Relaxed structures from a DFT study of Li on Hf's site in HfZrO4 (Cmmm)

They can include metastable forms and reference structures, such as a clean host or a free molecule. Learned potentials proposed many of the starting structures, and made any amorphous part.

A periodic cell (Hf11LiO48Zr12, charge -3), relaxed in r2SCAN with forces of up to 0.15 eV/Å left:
72
Lattice="6.855 -6.8707 0 -6.855 -6.8707 0 0 0 -9.7154" pbc="T T T"
O 4.72 -6.869 -9.714
Zr 0.001 -10.366 -8.1
O -3.441 -8.993 -8.093
O 3.441 -8.994 -8.093
O 0.001 -8.193 -8.094
Zr -3.499 -6.873 -8.129
Zr 3.498 -6.872 -8.132
O 0.001 -5.556 -8.096
O -3.438 -4.752 -8.094
O 3.44 -4.751 -8.094
Zr 0 -3.376 -8.099
O 0.002 -12.338 -7.955
O 0.003 -1.411 -7.933
Hf -0.001 -13.739 -6.531
O -1.359 -10.259 -6.465
O 1.361 -10.259 -6.465
O -4.759 -6.87 -6.456
O -2.079 -6.874 -6.478
Hf 0 -6.87 -6.492
O 2.082 -6.873 -6.48
O 4.759 -6.871 -6.458
O -1.36 -3.491 -6.464
O 1.362 -3.492 -6.463
Hf -3.426 -3.438 -6.477
Hf 3.428 -3.438 -6.476
O 0 -12.396 -4.859
Zr 0.001 -10.329 -4.858
O -3.449 -8.988 -4.858
O 3.45 -8.989 -4.858
O 0.002 -8.194 -4.858
Zr -3.392 -6.873 -4.858
Zr 3.393 -6.873 -4.856
O 0.002 -5.553 -4.858
O -3.449 -4.758 -4.859
O 3.45 -4.758 -4.858
Zr 0.001 -3.413 -4.858
O 0 -1.348 -4.858
O -1.359 -10.26 -3.251
O 1.361 -10.261 -3.251
O -4.759 -6.87 -3.259
O 4.76 -6.87 -3.258
O -1.36 -3.492 -3.253
O 1.362 -3.492 -3.253
O -2.079 -6.873 -3.238
Hf 0.002 -6.872 -3.225
O 2.082 -6.873 -3.237
Hf -3.426 -3.439 -3.239
Hf 3.428 -3.438 -3.239
Hf 0.002 -0.001 -3.184
O 0.001 -12.341 -1.76
O 0 -1.413 -1.782
Zr 0.001 -10.367 -1.617
O -3.439 -8.993 -1.623
O 3.441 -8.993 -1.623
O 0.001 -8.193 -1.622
Zr -3.495 -6.873 -1.588
Zr 3.501 -6.873 -1.581
O 0 -5.554 -1.621
O -3.437 -4.752 -1.622
O 3.44 -4.753 -1.622
Zr 0 -3.379 -1.617
Li 0.001 -13.675 -0.006
O -1.357 -10.293 0
O 1.358 -10.294 -0.001
O -4.717 -6.87 -0.002
O -2.08 -6.875 0
Hf 0 -6.874 0
O 2.078 -6.874 -0.001
O -1.356 -3.45 0
O 1.357 -3.451 0
Hf -3.426 -3.436 -0.001
Hf 3.428 -3.437 -0.001

A periodic cell (Hf11LiO48Zr12, charge -1), relaxed in r2SCAN with forces of up to 0.26 eV/Å left:
72
Lattice="6.855 -6.8707 0 -6.855 -6.8707 0 0 0 -9.7154" pbc="T T T"
O -1.34 -10.334 -9.683
O -2.209 -6.871 -9.708
O 4.697 -6.85 -9.697
Hf -3.407 -3.427 -9.711
O -5.343 -6.324 -8.94
O 0.443 -12.503 -8.165
Zr 0.066 -10.252 -8.122
O -3.479 -8.951 -8.121
O 3.418 -8.975 -8.093
O -0.002 -8.21 -8.115
Zr 3.425 -6.861 -8.148
Zr -3.484 -6.821 -8.058
O -0.042 -5.588 -8.108
O -3.355 -4.717 -8.073
O 3.402 -4.74 -8.107
Zr -0.001 -3.418 -8.1
O -0.091 -1.454 -7.927
O -1.328 -10.4 -6.556
O 1.362 -10.277 -6.474
Hf 0.008 -6.865 -6.478
O 2.067 -6.874 -6.469
O -2.121 -6.844 -6.498
O 4.775 -6.794 -6.51
O 1.364 -3.508 -6.465
Hf -3.404 -3.416 -6.471
Hf 3.421 -3.431 -6.497
Hf -0.024 -0.126 -6.474
O -4.791 -6.912 -6.412
O -1.35 -3.51 -6.441
O 0.015 -12.433 -4.875
Zr -0.006 -10.376 -4.869
O -3.412 -8.976 -4.88
O 3.467 -8.965 -4.854
O -0.026 -8.218 -4.894
Zr -3.467 -6.857 -4.902
Zr 3.445 -6.849 -4.878
O 0.012 -5.588 -4.857
O -3.463 -4.752 -4.853
O 3.444 -4.74 -4.862
Zr 0 -3.47 -4.852
O 0.016 -1.369 -4.866
Hf -3.43 -10.292 -3.253
O -1.361 -10.264 -3.264
O 1.348 -10.254 -3.262
O -2.029 -6.874 -3.314
O 2.116 -6.88 -3.25
O 4.784 -6.869 -3.27
O -1.363 -3.496 -3.256
O 1.364 -3.493 -3.252
Hf 3.423 -10.284 -3.243
Hf -6.832 -6.88 -3.163
O -4.717 -6.875 -3.216
Hf 0.101 -6.931 -3.248
O -0.013 -12.357 -1.763
Zr -3.228 -6.85 -1.788
O -0.055 -5.584 -1.654
O 0.012 -1.403 -1.746
Zr -0.012 -10.389 -1.626
O 3.459 -8.986 -1.622
O -3.466 -8.932 -1.599
O -0.07 -8.195 -1.621
Zr 3.532 -6.86 -1.599
O -3.459 -4.78 -1.612
O 3.455 -4.732 -1.637
Zr 0.002 -3.385 -1.624
Li 6.654 -6.983 -0.083
O 1.367 -10.27 -0.026
O 2.038 -6.863 -0.039
Hf -0.012 -6.848 -0.033
O -1.348 -3.463 -0.013
O 1.352 -3.472 -0.006
Hf 3.429 -3.437 -0.004

A periodic cell (Hf11LiO48Zr12, charge +1), relaxed in r2SCAN with forces of up to 0.48 eV/Å left:
72
Lattice="6.855 -6.8707 0 -6.855 -6.8707 0 0 0 -9.7154" pbc="T T T"
O -1.364 -10.339 -9.695
O -2.183 -6.865 -9.695
O 4.708 -6.849 -9.704
O -5.346 -6.012 -8.898
O 0.531 -12.424 -8.11
Zr -0.028 -10.11 -8.144
O -3.481 -8.967 -8.129
O 3.412 -8.996 -8.094
O -0.039 -8.137 -8.112
Zr 3.463 -6.868 -8.148
O -0.021 -5.544 -8.107
O -3.418 -4.785 -8.109
O 3.394 -4.753 -8.108
Zr -0.008 -3.375 -8.114
Zr -3.327 -6.91 -7.981
O 0.013 -1.353 -8.028
O -1.354 -10.38 -6.55
O 1.335 -10.341 -6.541
Hf 3.42 -10.291 -6.473
O -2.076 -6.858 -6.464
O 2.102 -6.867 -6.473
Hf 0.071 -6.815 -6.47
O 4.822 -6.825 -6.512
O -1.372 -3.474 -6.48
O 1.337 -3.478 -6.473
Hf 3.395 -3.463 -6.487
O -4.754 -6.944 -6.444
Hf 0.01 -0.185 -6.397
O 0.057 -12.455 -4.884
Zr -0.04 -10.386 -4.873
O -3.421 -8.987 -4.883
O 3.428 -8.988 -4.876
O 0.019 -8.229 -4.921
Zr -3.495 -6.875 -4.863
Zr 3.47 -6.859 -4.869
O -3.472 -4.768 -4.874
O 3.432 -4.753 -4.862
O 0.02 -5.586 -4.842
Zr -0.022 -3.499 -4.846
O 0.024 -1.388 -4.834
O -1.371 -10.286 -3.271
O 1.326 -10.272 -3.272
Hf 3.396 -10.312 -3.251
O -2.025 -6.891 -3.318
O 2.126 -6.895 -3.259
O 4.804 -6.874 -3.265
O -1.385 -3.498 -3.262
O 1.338 -3.481 -3.253
Hf 3.403 -3.422 -3.251
Hf 0.111 -6.966 -3.247
O -4.706 -6.885 -3.192
Hf -6.817 -6.872 -3.122
Zr -3.186 -6.868 -1.774
O 0.011 -12.379 -1.702
O -0.057 -5.577 -1.673
O 0.016 -1.401 -1.708
Zr -0.018 -10.397 -1.633
O 3.445 -8.997 -1.642
O -3.467 -8.941 -1.595
O -0.077 -8.191 -1.606
Zr 3.531 -6.862 -1.604
O -3.487 -4.794 -1.605
O 3.438 -4.742 -1.646
Zr -0.03 -3.393 -1.631
Li -0.283 -0.285 -0.132
Hf 3.407 -10.276 -0.032
O 1.329 -10.223 -0.006
O 2.059 -6.87 -0.032
Hf 0.029 -6.794 -0.049
O -1.379 -3.457 0
O 1.331 -3.478 -0.017
Hf 3.398 -3.467 -0.02

A periodic cell (Hf11LiO48Zr12, atomic moments summing to 0.9 μB), relaxed in r2SCAN with forces of up to 0.30 eV/Å left:
72
Lattice="6.855 -6.8707 0 -6.855 -6.8707 0 0 0 -9.7154" pbc="T T T"
O -1.355 -10.335 -9.687
O -2.186 -6.862 -9.7
O 4.691 -6.855 -9.707
O -5.388 -6.079 -8.956
O 0.479 -12.471 -8.174
Zr 0.008 -10.124 -8.136
O 3.421 -8.99 -8.094
O -3.48 -8.948 -8.129
O -0.038 -8.144 -8.109
Zr 3.457 -6.867 -8.143
O -0.037 -5.556 -8.1
O -3.404 -4.767 -8.103
O 3.398 -4.747 -8.107
Zr -0.009 -3.377 -8.108
Zr -3.329 -6.865 -7.984
O -0.023 -1.383 -8.007
O -1.343 -10.377 -6.553
O 1.339 -10.317 -6.524
Hf 3.425 -10.303 -6.48
O -4.756 -6.926 -6.452
O 2.096 -6.868 -6.472
Hf 0.063 -6.822 -6.461
O 4.81 -6.811 -6.508
O -1.361 -3.483 -6.461
O 1.347 -3.487 -6.47
Hf 3.406 -3.452 -6.489
O -2.085 -6.857 -6.448
Hf 0.001 -0.186 -6.416
O 0.052 -12.454 -4.887
Zr -0.012 -10.383 -4.881
O -3.428 -8.982 -4.882
O 3.448 -8.983 -4.872
O 0.011 -8.221 -4.91
Zr -3.513 -6.87 -4.857
Zr 3.464 -6.862 -4.871
O -3.473 -4.767 -4.859
O 3.442 -4.75 -4.864
O 0.024 -5.587 -4.839
Zr -0.012 -3.498 -4.847
O 0.029 -1.385 -4.841
Hf -3.436 -10.295 -3.253
O -1.361 -10.274 -3.275
O 1.336 -10.26 -3.265
O -2.029 -6.889 -3.319
O 2.118 -6.892 -3.258
O 4.792 -6.877 -3.262
O -1.374 -3.493 -3.257
O 1.355 -3.487 -3.256
Hf 3.408 -10.296 -3.248
Hf 0.103 -6.97 -3.244
O -4.715 -6.884 -3.186
Hf -6.829 -6.866 -3.131
Zr -3.192 -6.865 -1.778
O -0.009 -12.37 -1.724
O -0.059 -5.577 -1.67
O 0.021 -1.398 -1.718
Zr -0.014 -10.397 -1.629
O 3.448 -8.995 -1.631
O -3.464 -8.938 -1.595
O -0.077 -8.188 -1.602
Zr 3.515 -6.863 -1.603
O -3.479 -4.797 -1.608
O 3.448 -4.738 -1.643
Zr -0.005 -3.389 -1.631
Li -0.316 -0.324 -0.13
Hf 3.43 -10.296 -0.012
O 1.345 -10.233 -0.012
O 2.049 -6.861 -0.026
Hf 0.019 -6.79 -0.045
O -1.359 -3.455 -0.015
O 1.342 -3.485 -0.013
Hf 3.411 -3.455 -0.012

A periodic cell (Hf11LiO48Zr12, charge -1), relaxed in r2SCAN with forces of up to 0.21 eV/Å left:
72
Lattice="6.855 -6.8707 0 -6.855 -6.8707 0 0 0 -9.7154" pbc="T T T"
O -1.355 -10.272 -9.712
O 1.346 -10.272 -9.7
O -2.039 -6.878 -9.678
Hf 0.01 -6.896 -9.681
O -1.373 -3.48 -9.687
Hf 3.421 -3.43 -9.713
Zr -0.009 -10.362 -8.093
O -3.457 -9.011 -8.075
O 3.466 -8.966 -8.101
O 0.046 -8.162 -8.065
Zr -3.531 -6.883 -8.122
O 0.066 -5.55 -8.095
O -3.463 -4.757 -8.094
O 3.469 -4.807 -8.124
Zr 0.003 -3.36 -8.086
O -0.008 -12.345 -8.006
Zr 3.262 -6.896 -7.947
O -0.004 -1.417 -7.893
Hf 6.835 -6.851 -6.566
O -1.363 -10.266 -6.463
O 1.359 -10.253 -6.464
O -2.112 -6.859 -6.464
Hf -0.094 -6.812 -6.469
O 4.722 -6.846 -6.494
Hf -3.42 -3.468 -6.471
Hf 3.425 -3.454 -6.463
O -4.783 -6.861 -6.449
O 2.046 -6.87 -6.434
O -1.353 -3.511 -6.441
O 1.363 -3.497 -6.449
Zr 0.002 -10.269 -4.864
O -3.445 -9.001 -4.858
O 3.457 -8.988 -4.869
O -0.009 -8.154 -4.858
O -3.475 -4.776 -4.853
O -0.008 -12.373 -4.839
Zr -3.452 -6.891 -4.839
Zr 3.463 -6.881 -4.819
O 0.035 -5.524 -4.821
O 3.404 -4.764 -4.83
Zr 0.008 -3.36 -4.845
O -0.011 -1.301 -4.833
O 1.348 -10.223 -3.271
O 4.785 -6.835 -3.311
Hf 0.015 -13.616 -3.24
Hf -3.426 -10.303 -3.219
Hf 3.405 -10.319 -3.245
O -1.364 -10.239 -3.248
O -4.779 -6.958 -3.203
O -2.07 -6.866 -3.248
Hf -0.011 -6.867 -3.238
O 2.117 -6.897 -3.22
O -1.362 -3.453 -3.24
O 1.325 -3.332 -3.153
O 0.11 -12.289 -1.771
Zr 3.478 -6.915 -1.658
Zr -0.003 -10.32 -1.617
O -3.395 -8.998 -1.607
O 3.358 -9.023 -1.639
O 0.04 -8.151 -1.609
Zr -3.427 -6.877 -1.567
O 0.001 -5.524 -1.601
O -3.421 -4.764 -1.627
O 3.472 -4.789 -1.597
Zr -0.074 -3.479 -1.586
O -0.454 -1.214 -1.498
O 5.323 -7.383 -0.761
Li 0.241 -13.426 -0.063
Hf 3.403 -10.317 -0.006
O -4.695 -6.888 -0.02
O 2.203 -6.872 -0.006
O 1.337 -3.407 -0.031

A periodic cell (Hf23LiO96Zr24, charge -3), relaxed in r2SCAN:
144
Lattice="-13.71 0 0 -6.855 -6.8707 9.7154 -6.855 6.8707 9.7154" pbc="T T T"
O -8.927 0 0
Hf -6.855 0 0
O -4.784 0 0
Zr -10.355 0.001 1.577
Zr -3.356 0.001 1.576
Hf -13.71 0.002 3.152
O -8.932 0 3.239
Hf -6.855 0.001 3.245
O -4.778 0.001 3.238
O -15.801 0.002 3.257
O -11.62 0.003 3.258
Zr -10.266 0.001 4.832
Zr -3.445 0.001 4.833
Zr -13.71 -3.426 4.85
O -17.128 -2.113 4.852
O -10.292 -2.113 4.852
O -13.71 -1.335 4.883
O -6.855 -1.321 4.851
O -13.71 1.338 4.884
O -6.855 1.322 4.851
O -17.127 2.115 4.852
O -10.292 2.115 4.852
Zr -13.71 3.429 4.851
Hf -13.71 0.001 6.446
Hf -17.142 -3.43 6.476
O -15.058 -3.439 6.482
O -12.361 -3.439 6.482
Hf -10.278 -3.43 6.477
O -8.213 -3.389 6.459
O -5.497 -3.39 6.459
O -15.795 0.001 6.476
O -11.625 0.001 6.476
O -8.939 0.001 6.478
Hf -6.855 0.001 6.499
O -4.771 0.001 6.478
Hf -17.143 3.431 6.477
O -15.059 3.441 6.482
O -12.361 3.44 6.483
Hf -10.277 3.431 6.477
O -8.213 3.386 6.458
O -5.497 3.386 6.458
O -6.855 5.465 7.946
O -6.856 -5.469 7.963
O -13.71 -5.542 8.099
O -17.141 -4.745 8.089
O -10.279 -4.745 8.089
Zr -6.855 -3.496 8.101
Zr -13.71 -3.435 8.093
O -17.127 -2.109 8.1
O -10.294 -2.109 8.1
O -13.71 -1.324 8.1
O -6.855 -1.313 8.092
Zr -17.135 0.001 8.088
Zr -10.285 0.001 8.088
O -13.71 1.325 8.101
O -6.855 1.313 8.093
O -17.126 2.11 8.101
O -10.294 2.11 8.101
Zr -13.71 3.436 8.093
Zr -6.855 3.498 8.101
O -17.143 4.747 8.089
O -10.277 4.747 8.089
O -13.71 5.544 8.099
O -18.427 -6.866 9.715
O -8.992 -6.867 9.716
Li -6.855 -6.816 9.711
O -19.211 -3.417 9.716
Hf -17.147 -3.443 9.716
O -15.057 -3.436 9.716
O -12.363 -3.436 9.716
Hf -10.273 -3.443 9.716
O -8.209 -3.416 9.715
O -18.473 0.001 9.716
O -15.79 0 9.716
Hf -13.71 0.001 9.716
O -11.63 0.001 9.716
O -8.947 0 9.715
Hf -6.855 0 9.716
O -19.211 3.418 9.716
Hf -17.147 3.445 9.716
O -15.057 3.438 9.715
O -12.363 3.438 9.716
Hf -10.273 3.445 9.716
O -8.209 3.418 9.716
O -13.71 -5.542 11.332
O -17.141 -4.745 11.342
O -10.279 -4.745 11.342
Zr -20.565 -3.495 11.331
Zr -13.71 -3.435 11.338
O -17.127 -2.109 11.331
O -10.294 -2.109 11.331
O -20.565 -1.313 11.339
O -13.71 -1.324 11.331
Zr -17.135 0.001 11.343
Zr -10.284 0.001 11.343
O -20.565 1.313 11.338
O -13.71 1.325 11.33
O -17.125 2.11 11.331
O -10.294 2.11 11.33
Zr -13.71 3.436 11.338
Zr -20.565 3.498 11.33
O -17.143 4.747 11.342
O -10.278 4.747 11.342
O -13.71 5.543 11.332
O -20.565 -5.468 11.469
O -20.564 5.464 11.485
O -15.058 -3.439 12.949
O -12.361 -3.439 12.949
Hf -20.565 0.002 12.932
O -15.059 3.441 12.949
O -12.361 3.44 12.949
O -21.923 -3.388 12.972
O -19.207 -3.388 12.972
Hf -17.142 -3.43 12.955
Hf -10.278 -3.43 12.955
O -22.649 0.001 12.953
O -18.481 0.001 12.953
O -15.795 0.001 12.955
Hf -13.71 0.001 12.985
O -11.625 0.001 12.955
O -21.923 3.386 12.973
O -19.207 3.385 12.973
Hf -17.143 3.431 12.955
Hf -10.277 3.431 12.955
O -13.71 -1.335 14.548
O -13.71 1.338 14.547
Zr -13.71 -3.426 14.581
O -17.128 -2.113 14.579
O -10.293 -2.113 14.579
O -20.565 -1.321 14.58
Zr -23.976 0.001 14.599
Zr -17.154 0.001 14.599
O -20.565 1.323 14.58
O -17.127 2.115 14.579
O -10.292 2.115 14.579
Zr -13.71 3.429 14.58
O -22.642 0 16.192
Hf -20.565 0.001 16.186
O -18.488 0.001 16.193
O -15.801 0.003 16.174
O -11.619 0.003 16.174
Hf -13.71 0.003 16.279
Zr -24.064 0.001 17.854
Zr -17.065 0.001 17.855

A periodic cell (Hf23LiO96Zr24, charge -1), relaxed in r2SCAN with forces of up to 0.13 eV/Å left:
144
Lattice="-13.71 0 0 -6.855 -6.8707 9.7154 -6.855 6.8707 9.7154" pbc="T T T"
O -9.072 0.006 0.017
Hf -6.879 -0.001 0.012
O -2.158 0.01 0.027
O -12.195 0.541 0.787
Zr -3.413 -0.012 1.582
Zr -10.335 0.055 1.708
Hf -13.704 -0.124 3.221
O -8.962 0.031 3.248
O -15.775 0.082 3.223
Hf -6.847 0.003 3.255
O -4.784 -0.005 3.255
O -11.628 -0.034 3.358
O -17.106 -2.112 4.849
O -6.875 -1.322 4.848
Zr -3.419 0.006 4.836
O -10.277 -2.105 4.869
O -13.723 -1.354 4.879
Zr -10.265 0.013 4.899
O -13.704 1.306 4.88
O -6.862 1.319 4.856
O -17.124 2.118 4.872
O -10.279 2.128 4.863
Zr -13.703 3.383 4.853
Zr -6.841 3.443 4.873
O -15.06 -3.459 6.488
O -12.36 -3.456 6.484
Hf -17.147 -3.414 6.476
Hf -10.271 -3.431 6.481
O -8.207 -3.404 6.467
O -5.497 -3.385 6.459
O -15.787 0 6.476
Hf -13.71 -0.003 6.479
O -11.627 -0.005 6.5
O -8.926 0.002 6.511
Hf -6.841 -0.014 6.496
O -4.756 -0.002 6.467
Hf -17.145 3.441 6.476
O -15.059 3.442 6.478
O -12.366 3.437 6.482
Hf -10.27 3.438 6.489
O -8.203 3.407 6.468
O -5.49 3.404 6.469
O -6.843 -5.486 7.964
O -6.822 5.484 7.997
O -13.769 -5.569 8.091
O -17.157 -4.773 8.106
O -10.267 -4.755 8.092
Zr -6.852 -3.518 8.095
Zr -13.699 -3.442 8.096
O -17.109 -2.109 8.102
O -10.275 -2.117 8.111
O -13.711 -1.332 8.104
O -6.847 -1.321 8.1
Zr -17.128 0.009 8.09
Zr -10.278 -0.004 8.105
O -13.715 1.318 8.104
O -6.834 1.313 8.089
O -17.122 2.132 8.099
O -10.296 2.109 8.105
Zr -13.714 3.423 8.099
Zr -6.854 3.5 8.107
O -17.179 4.805 8.115
O -10.275 4.753 8.102
O -13.77 5.543 8.104
Li -7.053 6.748 9.636
O -12.35 -3.451 9.714
Hf -10.259 -3.455 9.718
O -19.184 -3.403 9.704
Hf -17.113 -3.428 9.732
O -15.04 -3.433 9.716
O -18.468 0.012 9.713
O -15.79 0.008 9.719
Hf -13.712 -0.008 9.729
O -11.627 -0.009 9.721
O -8.925 -0.008 9.714
Hf -6.837 0.02 9.683
O -19.218 3.412 9.727
O -15.067 3.447 9.717
O -12.37 3.445 9.716
Hf -10.278 3.438 9.72
O -8.212 3.401 9.713
Hf -17.152 3.452 9.725
O -8.177 -3.475 9.755
O -20.111 -5.629 11.268
O -13.742 -5.55 11.331
O -10.312 -4.763 11.333
Zr -20.486 -3.385 11.312
Zr -13.689 -3.433 11.343
O -17.133 -2.089 11.333
O -10.258 -2.122 11.339
O -20.532 -1.343 11.332
O -13.707 -1.328 11.335
Zr -17.14 0.022 11.338
Zr -10.259 -0.008 11.307
O -20.566 1.284 11.342
O -13.716 1.323 11.333
O -17.127 2.135 11.339
O -10.292 2.1 11.331
Zr -20.579 3.449 11.336
Zr -13.716 3.43 11.34
O -17.202 4.799 11.322
O -13.75 5.551 11.334
O -17.05 -4.707 11.376
O -10.283 4.743 11.354
O -20.659 5.417 11.514
O -21.873 -3.55 12.896
Hf -10.263 -3.462 12.944
O -22.644 -0.009 12.95
O -11.629 -0.003 12.915
O -15.069 3.452 12.947
O -12.341 -3.458 12.952
O -19.192 -3.408 12.973
Hf -17.107 -3.396 12.975
O -15.034 -3.408 12.961
Hf -20.553 0 12.951
O -18.475 -0.002 12.962
O -15.792 0.002 12.954
Hf -13.726 -0.001 12.985
O -21.928 3.335 12.991
O -19.216 3.385 12.981
O -12.367 3.442 12.951
Hf -10.282 3.417 12.956
Hf -17.153 3.461 12.961
Zr -10.337 -0.004 14.503
O -23.97 -2.115 14.555
O -17.119 -2.095 14.599
O -20.565 -1.349 14.567
O -13.675 -1.332 14.553
Zr -17.116 0.015 14.591
O -20.542 1.291 14.587
O -13.689 1.329 14.552
O -17.126 2.123 14.571
O -10.308 2.102 14.588
Zr -20.572 3.396 14.576
Zr -13.717 3.423 14.579
O -22.606 -0.004 16.123
Hf -20.475 -0.039 16.183
O -18.463 -0.003 16.202
O -15.777 -0.002 16.184
O -11.576 -0.006 16.195
Hf -13.686 -0.008 16.284
Zr -23.816 0.023 17.646
Zr -17.046 0 17.855
O -18.535 -0.008 19.418

A periodic cell (Hf23LiO96Zr24, atomic moments summing to 0.9 μB), relaxed in r2SCAN with forces of up to 0.13 eV/Å left:
144
Lattice="-13.71 0 0 -6.855 -6.8707 9.7154 -6.855 6.8707 9.7154" pbc="T T T"
O -9.055 0 0.023
Hf -6.855 0.002 0.018
O -2.152 0.013 0.024
Zr -3.393 -0.007 1.586
Zr -10.194 0.008 1.777
O -15.743 0.062 3.226
Hf -13.687 -0.179 3.299
O -11.604 -0.034 3.32
O -8.922 0.009 3.291
Hf -6.79 0.002 3.266
O -4.754 -0.004 3.259
O -17.102 -2.108 4.86
O -10.283 -2.105 4.872
O -13.702 -1.361 4.916
O -6.85 -1.323 4.854
Zr -17.11 0.007 4.852
Zr -10.289 0.007 4.937
O -13.685 1.293 4.876
O -6.845 1.317 4.862
O -17.116 2.118 4.871
O -10.291 2.116 4.865
Zr -13.703 3.384 4.852
Zr -6.846 3.443 4.873
O -15.061 -3.46 6.493
O -12.36 -3.454 6.495
Hf -17.148 -3.42 6.475
Hf -10.27 -3.429 6.49
O -8.204 -3.398 6.473
O -5.496 -3.385 6.467
O -15.778 0.005 6.488
Hf -13.71 0.014 6.521
O -11.625 -0.003 6.52
O -8.925 0 6.51
Hf -6.834 -0.024 6.494
O -4.746 -0.002 6.47
Hf -17.143 3.442 6.474
O -15.053 3.438 6.473
O -12.367 3.436 6.481
Hf -10.271 3.439 6.492
O -8.205 3.415 6.468
O -5.489 3.41 6.466
O -6.833 -5.484 7.977
O -6.809 5.49 8.004
O -13.765 -5.574 8.091
O -17.165 -4.783 8.116
O -10.271 -4.754 8.095
Zr -6.848 -3.515 8.098
Zr -13.705 -3.444 8.103
O -17.113 -2.113 8.105
O -10.275 -2.114 8.118
O -13.711 -1.331 8.116
O -6.845 -1.303 8.118
Zr -17.13 0.007 8.1
Zr -10.263 -0.001 8.128
O -13.711 1.322 8.122
O -6.832 1.331 8.074
O -17.119 2.13 8.099
O -10.289 2.112 8.107
Zr -13.71 3.427 8.105
Zr -6.849 3.501 8.1
O -17.166 4.805 8.118
O -10.276 4.755 8.1
O -13.766 5.543 8.11
Li -7.156 6.55 9.599
O -12.359 -3.456 9.722
Hf -10.275 -3.453 9.722
O -19.203 -3.378 9.728
Hf -17.128 -3.422 9.722
O -15.052 -3.441 9.723
O -18.467 0.02 9.721
O -15.787 0.004 9.724
O -11.622 -0.006 9.729
O -8.916 0.013 9.724
Hf -6.831 0.077 9.674
O -19.213 3.419 9.724
Hf -17.146 3.44 9.721
O -15.062 3.448 9.721
Hf -10.275 3.443 9.722
O -8.204 3.431 9.717
O -12.366 3.45 9.719
O -11.667 6.866 9.71
O -8.188 -3.469 9.755
Hf -13.709 -0.011 9.75
O -19.08 -6.077 10.509
O -20.069 -5.598 11.286
O -13.742 -5.555 11.341
O -10.304 -4.762 11.341
Zr -13.702 -3.434 11.347
Zr -20.544 -3.256 11.309
O -17.135 -2.105 11.341
O -10.254 -2.117 11.341
O -20.551 -1.275 11.335
O -13.709 -1.331 11.347
Zr -17.133 0.016 11.344
Zr -10.255 0.001 11.317
O -20.556 1.331 11.348
O -13.713 1.324 11.343
O -17.126 2.132 11.344
O -10.282 2.11 11.337
Zr -13.71 3.43 11.344
Zr -20.568 3.488 11.335
O -17.193 4.798 11.325
O -13.745 5.554 11.342
O -17.086 -4.754 11.354
O -10.277 4.751 11.353
O -20.577 5.494 11.447
O -21.883 -3.519 12.906
Hf -10.275 -3.454 12.949
O -19.21 -3.449 12.932
O -11.626 -0.002 12.918
O -12.349 -3.457 12.952
Hf -17.123 -3.414 12.974
O -15.05 -3.433 12.961
O -22.638 0.006 12.957
O -18.473 0.008 12.963
O -15.788 0.002 12.959
Hf -13.722 -0.002 12.995
Hf -20.549 0.051 12.964
O -21.914 3.394 12.988
O -19.216 3.414 12.986
Hf -17.148 3.442 12.973
O -12.362 3.449 12.955
Hf -10.28 3.428 12.957
O -15.066 3.455 12.953
Zr -10.338 -0.001 14.505
O -23.975 -2.112 14.56
O -17.137 -2.107 14.583
O -20.543 -1.345 14.552
O -13.672 -1.332 14.56
Zr -17.108 0.007 14.591
O -20.537 1.301 14.604
O -13.679 1.33 14.562
O -17.128 2.12 14.578
O -10.297 2.107 14.585
Zr -20.567 3.383 14.591
Zr -13.713 3.423 14.582
O -22.587 -0.009 16.106
Hf -20.463 -0.055 16.19
O -18.455 -0.008 16.203
O -15.77 -0.005 16.187
O -11.561 -0.002 16.209
Hf -13.674 0.004 16.287
Zr -23.778 0.014 17.637
Zr -17.05 0.004 17.85

A periodic cell (Hf11LiO48Zr12, net moment 1 μB), relaxed in HSE06 with forces of up to 0.28 eV/Å left:
72
Lattice="6.855 -6.8707 0 -6.855 -6.8707 0 0 0 -9.7154" pbc="T T T"
O -1.341 -10.325 -9.689
O -2.208 -6.859 -9.702
O 4.679 -6.867 -9.709
O -5.41 -6.091 -8.963
O 0.498 -12.5 -8.205
Zr 0.012 -10.123 -8.136
O 3.418 -8.98 -8.096
O -3.475 -8.941 -8.125
O -0.038 -8.154 -8.113
Zr 3.457 -6.869 -8.143
O -0.042 -5.552 -8.1
O -3.386 -4.767 -8.094
O 3.411 -4.756 -8.106
Zr -0.009 -3.382 -8.104
Zr -3.33 -6.858 -7.98
O -0.042 -1.402 -7.996
O -1.328 -10.372 -6.552
O 1.329 -10.313 -6.524
Hf 3.431 -10.301 -6.479
O -4.751 -6.912 -6.461
O -2.096 -6.862 -6.454
O 2.108 -6.868 -6.47
Hf 0.066 -6.825 -6.461
O 4.798 -6.825 -6.507
O -1.347 -3.478 -6.454
O 1.34 -3.488 -6.47
Hf 3.409 -3.447 -6.491
Hf -0.001 -0.191 -6.411
O 0.036 -12.444 -4.886
Zr -0.01 -10.384 -4.884
O -3.431 -8.972 -4.88
O 3.449 -8.971 -4.868
O 0.011 -8.227 -4.909
Zr -3.512 -6.867 -4.871
Zr 3.471 -6.861 -4.867
O -3.468 -4.772 -4.86
O 3.444 -4.757 -4.866
O 0.021 -5.579 -4.841
Zr -0.008 -3.499 -4.846
O 0.031 -1.392 -4.837
Hf -3.433 -10.297 -3.253
O -1.348 -10.272 -3.276
O 1.326 -10.261 -3.267
O -2.046 -6.885 -3.324
O 2.13 -6.891 -3.26
O 4.781 -6.875 -3.255
O -1.358 -3.484 -3.256
O 1.345 -3.484 -3.253
Hf 3.41 -10.292 -3.248
Hf 0.102 -6.969 -3.249
O -4.698 -6.878 -3.192
Hf -6.833 -6.86 -3.127
Zr -3.194 -6.865 -1.774
O -0.011 -12.35 -1.732
O -0.053 -5.569 -1.672
O 0.017 -1.402 -1.713
Zr -0.014 -10.391 -1.63
O 3.444 -8.986 -1.628
O -3.461 -8.931 -1.6
O -0.075 -8.189 -1.603
Zr 3.506 -6.863 -1.599
O -3.469 -4.801 -1.613
O 3.446 -4.746 -1.639
Zr -0.002 -3.385 -1.631
Li -0.35 -0.382 -0.115
O 1.336 -10.238 -0.009
O 2.057 -6.856 -0.022
Hf 0.018 -6.788 -0.047
O -1.346 -3.454 -0.015
O 1.333 -3.474 -0.008
Hf -3.421 -3.43 -0.008
Hf 3.414 -3.449 -0.009
